BaPdAs2 (space group Cmcm) by hybrid DFT (HSE06) → computed bandgap 0.6 eV
HfTiV (space group Imma) by DFT (r2SCAN) → ΔH$_f$ 0.1 eV/atom
NbFe$_4$P$_2$ (space group P4$_2$/mnm) by DFT (r2SCAN) → maximum local magnetic moment 2.26 Bohr magnetons, volume magnetization μ$_{0M}$ 1.21 T, magnitude of the spin polarization at the Fermi level 39 %, E(lowest non-FM order) − E(FM) 65 meV per magnetic atom
CsCuZrSe$_3$ (space group Cmcm) by DFT-PBE → ΔH$_f$ -1.1 eV/atom
CdPdO$_3$ (space group R-3) by hybrid DFT (HSE06) → computed bandgap 2.5 eV
ordered Rb0.25K0.75Cl (space group Im-3m, no. 229) by hybrid DFT (HSE06) → computed bandgap 6.5 eV
Sc$_2$NiB$_6$ (space group Cmmm) by DFT-PBE → net spin moment 0.0 μB per atom
Cu$_4$ScCl$_7$ (space group F-43m), NSP calculation by r²SCAN+U → mass density 3.20 g cm⁻³
bismuth manganite (space group P2$_1$/c) by r²SCAN+U → maximum local magnetic moment 3.99 Bohr magnetons, volume magnetization μ$_{0M}$ 0.77 T, E(lowest non-FM order) − E(FM) 60 meV per magnetic atom [experiment: BiMnO3 (monoclinic perovskite, C2): ordered moment 3.2 μB (for Mn, 20 K, neutron powder diffraction); BiMnO3 (monoclinic perovskite, C2/c): saturation moment per atom 0.72 μB]
RbNbN$_2$ (space group R-3m) by DFT-PBE → B$_0$ 122 GPa
Na4CrSe2Br3 (space group R-3m), pair: Br Se by PET-OMATPES, in a cluster expansion on structures that the potential relaxed and DFT didn't (remark: or higher) → order–disorder T$_c$ (MLIP cluster expansion) 4000 K, complete disordering temperature (MLIP-based cluster expansion) 4000 K
BiP6F3 (space group P-1) by r²SCAN+rVV10 → average volume per atom 18 Å³ per atom
Fe$_7$Pd (space group Im-3m) by DFT (r2SCAN) → ΔH$_f$ 0.0 eV/atom
C15 LaNi$_2$ (space group Fd-3m) by DFT-PBE → ΔH$_f$ -0.3 eV/atom [experiment: LaNi2 (phase not stated): formation enthalpy -59.9 kJ/mol]
La$_3$AsO$_6$ (space group P1) by DFT (r2SCAN) → average volume per atom 16 Å³ per atom
AlB12C2 (space group Cm) by DFT (r2SCAN) → computed minimum direct band gap 0.63 eV
EuZn (space group Pm-3m) by DFT-PBE → mass density 6.92 g cm⁻³, E$_{compound}$ − E$_{competing}$ phases -41 meV atom⁻¹, cohesive energy E$_c$ 1.83 eV/atom, density of states at the Fermi level 0.85 per eV per atom
CaAl2Si2-type BaMg$_2$As$_2$ by hybrid DFT (HSE06) → ΔH$_f$ -1.1 eV/atom
Ca$_3$Al$_2$P$_4$ (space group C2/c) by DFT (r2SCAN) → net spin moment 0.0 μB per atom
NaRh(CN)$_2$ (space group Cm) by DFT (r2SCAN) → ΔH$_f$ -0.1 eV/atom
RbCuSb2Se2S2 (space group Cmcm) by r²SCAN+rVV10 → mass density 5.09 g cm⁻³, cohesive energy E$_c$ 3.29 eV/atom
PbLuO$_2$F (space group Pnma) by r²SCAN+rVV10 → mass density 9.21 g cm⁻³, E$_{compound}$ − E$_{competing}$ phases 34 meV atom⁻¹, cohesive energy E$_c$ 5.85 eV/atom
Th$_3$Si$_4$ (space group Immm) by DFT (r2SCAN) → average volume per atom 23 Å³ per atom
K3Mn2O8 (space group R-3m) by r²SCAN+U → mass density 2.95 g cm⁻³, E$_{compound}$ − E$_{competing}$ phases 41 meV atom⁻¹, density of states at the Fermi level 0.29 per eV per atom
NbNi$_3$Zn$_2$Sb$_3$ (space group Imm2) by DFT-PBE → mass density 7.91 g cm⁻³, E$_{compound}$ − E$_{competing}$ phases -1 meV atom⁻¹, cohesive energy E$_c$ 3.77 eV/atom, density of states at the Fermi level 0.09 per eV per atom
Ba2Ag2ZnO2Se2 (space group Cmce) by r²SCAN+rVV10 → ΔH$_f$ -1.6 eV/atom
CsBr$_2$F (space group P-6m2) by r²SCAN+rVV10 → net spin moment 0.0 μB per atom
Mg2ZnN2 (space group P-4m2) by hybrid DFT (HSE06) → computed bandgap 2.0 eV
selenium dioxide (space group Ama2) by DFT (r2SCAN) → mass density 4.16 g cm⁻³, E$_{compound}$ − E$_{competing}$ phases 11 meV atom⁻¹, cohesive energy E$_c$ 3.43 eV/atom [experiment: SeO2 (downeyite, P42/mbc): density 4.161 g/cm³ (X-ray)]
NaH$_2$P$_3$O$_6$F$_6$ (space group Cc) by r²SCAN+rVV10 → net spin moment 0.0 μB per atom
potassium metavanadate (space group P2$_1$) by r²SCAN+rVV10 → computed bandgap 3.1 eV [experiment: KVO3 (Pbcm): band gap 3.1 eV (powder, 295 K, diffuse reflectance)]
LiSnBr$_3$ (space group R3c) by r²SCAN+rVV10 → Sn-s weight at the VB edge 22 %